First-principles data

We ran PBEsol on rhombohedral RbYS2 (R-3m) and found that its shear modulus (Hill average) is 28.79 GPa, its Young's modulus (Hill average) is 71.62 GPa, its elastic constant C11 is 90.17 GPa, its elastic constant C12 is 24.86 GPa and its elastic constant C13 is 26.40 GPa. When hcp Zn (at 15 GPa) is calculated with r2SCAN, the resistivity from phonons at 300 K (in the basal plane) is 3.490 μΩ cm, the resistivity from phonons at 300 K (along c) is 3.287 μΩ cm, the electron-phonon coupling constant λ is 0.254 and the electrons' mean free path at 300 K is 29.04 nm. When Zn (P63/mmc) at ambient pressure is measured, the resistivity is 6.13 μΩ cm (along c, 298 K) and the electron–phonon coupling constant is 0.38 (by McMillan's formula, from Tc and Debye temperature, mu* = 0.1). When Zn (hexagonal, P63/mmc) at ambient pressure is measured, the resistivity is 5.83 μΩ cm (in the basal plane). We ran PBEsol on rocksalt CaTe (Fm-3m) (-3% biaxial strain in the (111) plane) and found that its volume is 30.0 Å³ per atom. Experiment gives unstrained CaTe (Fm-3m) a volume of 31.93 Å³/atom (diffraction). When CsCl-type RuAl is calculated with PET-OMAD-S (machine-learned potential), the volume is 13.2 Å³ per atom. As measured, it has a volume of 13.39 Å³/atom (diffraction).